DFT results

## La3RuTl (space group P6_3/m, hexagonal)
DFT-r2SCAN results
K0: 34 GPa

## Lu3SeS2 (space group P-3m1, trigonal)
r2SCAN+rVV10 results
K0: 106 GPa

## Ir3Al5 (space group C2/c)
DFT-r2SCAN results
K0: 171 GPa

## Cu2CdO4 (space group I41/a)
r2SCAN+U results
K0: 149 GPa

## Y6GaSe3S2 (space group C2/m, monoclinic)
r2SCAN+rVV10 results
K0: 82 GPa

## AgSi23O48 (space group P1, triclinic)
DFT-r2SCAN results
K0: 37 GPa

## MgPtAl2 (space group Cmcm, orthorhombic)
DFT-r2SCAN results
K0: 106 GPa

## Mg2Rh5ZnB2 (space group P4/mbm, tetragonal)
DFT-r2SCAN results
K0: 191 GPa

## V3Mn4Al (space group Im-3m, cubic)
DFT-r2SCAN results
K0: 103 GPa

## Mg4Ni5Sb4 (space group R3m, rhombohedral)
DFT-PBEsol results
K0: 100 GPa

## Ni2B (space group I4/mcm, tetragonal)
DFT-r2SCAN results
K0: 277 GPa
experiment: bulk modulus 236.8 GPa (powder, high-pressure X-ray diffraction)

## CsCl-type LaAg (space group Pm-3m, cubic)
DFT-r2SCAN results
K0: 55 GPa
experiment: bulk modulus 48.9 GPa (270 K, from measured elastic constants)